Calculated properties

Compound  Symmetry  Functional  Band gap calculated with HISS [eV]  Calculated Eg^dir − Eg (HISS) [eV]  experimental value
cubic BaGa3SCl3  Pm-3m  HISS  1.33  0.00  -
MgGeO3  R3c  HISS  5.77  0.06  MgGeO3 (Pbca): optical gap 5.68 eV (polycrystal, 295 K, diffuse reflectance)
orthorhombic BC2N  P2221  HISS  4.12  0.00  BC2N (phase not stated): band gap 2.0 eV